First-principles data

Ca3AgZn2 [P4/mmm] by DFT (r2SCAN) -> mean atomic volume 24.6 Å3/atom
intermetallic Ba$_{4}$In$_{3}$Sn [Pmm2] by DFT (r2SCAN) -> mean atomic volume 41.3 Å3/atom
hafnium palladium antimonide (HfPd$_{5}$Sb) [P4/mmm] by DFT (r2SCAN) -> mean atomic volume 17.4 Å3/atom
Y$_{2}$Co$_{2}$B$_{2}$C [C2/m] by DFT (r2SCAN) -> mean atomic volume 13.1 Å3/atom
Mg6Au2Al [Immm] by DFT (r2SCAN) -> mean atomic volume 20.6 Å3/atom
intermetallic VPt$_{3}$ [Pmmn] by DFT (r2SCAN) -> mean atomic volume 14.7 Å3/atom [experimental value: VPt3 (Pm-3m): volume = 14.59 Å³/atom (diffraction)]
intermetallic MnPdAu [Cm] by DFT (r2SCAN) -> mean atomic volume 15.8 Å3/atom
C$_{22}$H$_{36}$CdN$_{6}$O$_{10}$S$_{4}$ [P$\bar{1}$] by r²SCAN+rVV10 -> mean atomic volume 9.2 Å3/atom
BaCu$_{2}$(PO$_{4}$)$_{2}$ [P$\bar{1}$] by r²SCAN+U -> mean atomic volume 12.3 Å3/atom
SrLaAgTeS$_{2}$ [Cmcm] by r²SCAN+rVV10 -> mean atomic volume 28.7 Å3/atom
rubidium thallium tin fluoride (RbTlSnF$_{6}$) [P$\bar{3}$1c] by DFT (r2SCAN) -> mean atomic volume 18.7 Å3/atom
Sc2CuGa9 [P4/mmm] by DFT (r2SCAN) -> mean atomic volume 16.4 Å3/atom
LaPt2In [P63/mmc] by DFT (r2SCAN) -> mean atomic volume 22.0 Å3/atom
NaCmNb$_{4}$O$_{12}$ [I4/mmm] by DFT (r2SCAN) -> mean atomic volume 13.5 Å3/atom
barium platinum silicide (Ba$_{2}$PtSi) [P2$_{1}$/m] by DFT (r2SCAN) -> mean atomic volume 31.3 Å3/atom
francium potassium fluoride (FrKF$_{4}$) [C2/c] by DFT (r2SCAN) -> mean atomic volume 26.1 Å3/atom
scandium cobalt nickel phosphide (ScCoNiP$_{2}$) [I$\bar{4}$m2] by DFT (r2SCAN) -> mean atomic volume 12.8 Å3/atom
intermetallic TiRhAuZn [P4mm] by DFT (r2SCAN) -> mean atomic volume 15.2 Å3/atom
intermetallic ZnIn$_{6}$Ga$_{3}$ [P2$_{1}$/c] by DFT (r2SCAN) -> mean atomic volume 23.2 Å3/atom
potassium europium tungsten oxide (KEuW$_{2}$O$_{8}$) [C2/c] by DFT (r2SCAN) -> mean atomic volume 13.6 Å3/atom [experimental value: volume = 13.38 Å³/atom (diffraction)]
lithium neptunium oxide (Li$_{5}$NpO$_{6}$) [C2/m] by DFT (r2SCAN) -> mean atomic volume 9.5 Å3/atom
cobalt manganese telluride (Co$_{2}$MnTe$_{6}$) [C2/m] by r²SCAN+rVV10 -> mean atomic volume 24.5 Å3/atom
lanthanum bismuth rhodium oxide (La$_{2}$BiRhO$_{6}$) [P2$_{1}$/c] by DFT (r2SCAN) -> mean atomic volume 14.4 Å3/atom
FrScCr2O8 [P-3] by r²SCAN+U -> mean atomic volume 18.6 Å3/atom
intermetallic Ba$_{2}$Cu$_{2}$Sn [C2/c] by DFT (r2SCAN) -> mean atomic volume 27.9 Å3/atom
Tl2MnGaO6 [P1] by DFT (r2SCAN) -> mean atomic volume 11.6 Å3/atom
scandium palladium arsenide (Sc$_{2}$Pd$_{8}$As) [P4/mmm] by DFT (r2SCAN) -> mean atomic volume 15.9 Å3/atom
Sc$_{2}$MgCu$_{2}$Au$_{2}$Al [P$\bar{4}$m2] by DFT (r2SCAN) -> mean atomic volume 16.7 Å3/atom
intermetallic BaRh$_{2}$Ga$_{2}$ [I4/mmm] by DFT (r2SCAN) -> mean atomic volume 20.7 Å3/atom
intermetallic ScCoCuGa [F$\bar{4}$3m] by DFT (r2SCAN) -> mean atomic volume 14.2 Å3/atom
BaMnO2Br [Cmcm] by r²SCAN+U -> mean atomic volume 22.1 Å3/atom
Cs$_{3}$GdSb$_{2}$O$_{6}$ [P$\bar{3}$m1] by DFT (r2SCAN) -> mean atomic volume 22.6 Å3/atom